DFT results

vdW-DF-cx predicts that germanium disulfide (P-3c1) has a volume of 20.6 Å^3/atom. Experimentally, GeS2 (I-42d) has a volume of 22.88 Å³/atom (diffraction).
r2SCAN+U gives Li2MnSnO4 (P41) a compression modulus of 95 GPa.
DFT (r2SCAN) gives Ba3ZnNb32O56 (Pm) an E_form of -2.71 eV per atom.
DFT (r2SCAN) gives ScAsO3 (Pnma) a volume of 11.9 Å^3/atom.
DFT (r2SCAN) gives Ti6V7C12 (R-3) a compression modulus of 271 GPa.
DFT (r2SCAN) gives Ta2CAs2 (P-3m1) an E_form of -0.40 eV per atom.
DFT (r2SCAN) predicts that Sr4Ir2O9 (10-11) (P321) has a surface energy σ of 0.83 J/m^2.
DFT (r2SCAN) predicts that RuIr4Pd2Hg2CdGa6 (Pmm2) has a net spin moment of 0.00 μ_B/atom.
DFT-PBEsol predicts that Mo3OsPt2 (Pmma) has a ρ of 16.26 g/cc, an energy relative to competing phases of -29 meV/atom and a D(E_F) of 0.58 per eV per atom.
r2SCAN+U gives CsCuMo2O8 (P-3) a calculated minimum direct energy gap of 1.60 eV.
DFT (LDA) gives WFeAs4 (P21/c) a compression modulus of 153 GPa.
r2SCAN+rVV10 gives Ta3S4 (P3m1) a ρ of 9.41 g/cc, an energy relative to competing phases of 104 meV/atom, a cohesive energy per atom of 6.41 eV per atom and a D(E_F) of 0.35 per eV per atom.
DFT (r2SCAN) gives Cu3Ga2Al2 (P4/mmm) a ρ of 6.51 g/cc, an energy relative to competing phases of 48 meV/atom, a cohesive energy per atom of 3.64 eV per atom and a D(E_F) of 0.27 per eV per atom.
r2SCAN+rVV10 gives KCu2SbSe4 (I-42m) a calculated minimum direct energy gap of 0.68 eV.
r2SCAN+rVV10 gives marcasite-type ruthenium diantimonide (Pnnm) a ρ of 8.97 g/cc, an energy relative to competing phases of -153 meV/atom and a cohesive energy per atom of 4.39 eV per atom. Measurements on RuSb2 (Pnnm) find a density of 9.063 g/cm³ (loellingite, 298 K).
r2SCAN+rVV10 gives Ag8Cd3MnSn4Te12SeS3 (Pm) a highest magnetic moment on any atom of 4.26 μ_B, a magnetisation μ_0M of 0.00 T and a ferromagnetic stabilization energy relative to the lowest competing magnetic order of -10 meV per magnetic atom.
r2SCAN+rVV10 gives NaSc36As32Te8 (C2/m) a ρ of 4.98 g/cc, an energy relative to competing phases of 64 meV/atom, a cohesive energy per atom of 5.01 eV per atom and a D(E_F) of 0.21 per eV per atom.
G0W0 from r2SCAN gives Pb2TiO4 (P42/mbc) (against: water) a calculated E_g^G₀W₀ of 2.94 eV.
DFT (r2SCAN) predicts that Fe5Pd (Cmmm) has a shear modulus μ of 58 GPa and a modulus of elasticity of 156 GPa.
DFT (r2SCAN) predicts that ordered W0.5Mo0.5B (110) (I41md) has a vacuum work function of 4.74 eV.
DFT (r2SCAN) gives OI-titanium dioxide (001) a surface energy σ of 1.18 J/m^2. In the lab, TiO2 (brookite, Pbca) shows a mean surface energy of 1 J/m² (calorimetry).
r2SCAN+rVV10 predicts that ordered K0.5Na0.5BiSe2 (P2/m) has a compression modulus of 39 GPa.
DFT (r2SCAN) gives Tb6Mg22Zr (R3m) an E_form of -0.04 eV per atom.
r2SCAN+rVV10 gives Cs2PdAu2 (Immm) a compression modulus of 40 GPa.